DFT results

Within DFT-PBE, Cr₂Cl₅ (C2/c) (remark: doubtful: the gap is so narrow that the bands may be inverted) is found to have a hole mass (harmonic mean over directions) of 2.033 m_e.

Within HSE06@PBE, ordered In₀.₅Al₀.₅P (P3m1) (under uniaxial strain of +3% in the [11̄00] direction, other dimensions fixed) is found to have a computed band gap of 1.72 eV. When In0.5Al0.5P (zincblende random alloy, F-43m) is measured, the smallest direct gap is 2.6 eV (film, low-temperature optical absorption).

Within DFT-PBEsol, BaLa2ZrO6 (P21/c) (-3% uniaxial strain along [010]) is found to have a longest distance from O to its first shell of neighbours of 2.551 Å and a mean transverse strain of 1.489 %.

In₂AlAs₃ (I4̄m2) ((110) in-plane biaxial strain of -2.4%) was studied in PET-OMat-S (machine-learned potential), where its energy relative to the unstrained cell equals 8.312 meV/atom and its mean in-plane stress, positive in tension equals -2.041 GPa.

ordered Cd₀.₂₅Hg₀.₇₅Se₀.₂₅Te₀.₇₅ (Pmm2) was studied in RPBE, where its volume equals 37.3 Å³ per atom.

Ge₂SbAuTe₅ (P3m1) ((0001) in-plane biaxial strain of -1%) was studied in rev-vdW-DF2, where its strain normal to the (0001) plane equals 1.419 %.

Within DFT-PBEsol, InAl7N8 (P3m1) (+1% biaxial strain in the (10-10) plane) is found to have a lattice constant c of 20.65 Å, a density of 3.856 g/cm³, a mean distance to the nearest neighbour of 1.916 Å, a shortest distance from In to its first shell of neighbours of 2.063 Å, a longest distance from In to its first shell of neighbours of 2.205 Å and a strain normal to the (10-10) plane of -0.658 %.

Within DFT-HSE06, hexagonal GaP is found to have a computed smallest direct gap of 2.112 eV. Experiment gives GaP (wurtzite, P63mc) a band gap of 2.13 eV (nanostructure, 4 K).

Within PBE0@PBE, LaLuAl₂O₆ (Pmma) ((010) in-plane biaxial strain of -3.6%) is found to have a computed band gap of 6.37 eV.

cuprite (Cu₂O) (uniaxial strain ∥ [111]: +3%) was studied in PBE+U, where its energy relative to the unstrained cell equals 0.397 meV/atom and its uniaxial stress, positive in tension equals 0.298 GPa.

Within DFT (LDA), zincblende HfC (at 8 gigapascals) is found to have a volume of 14.6 Å³ per atom.

Within DFT-r2SCAN, KIF₄ (I4/mcm) is found to have a volume of 18.8 Å³ per atom.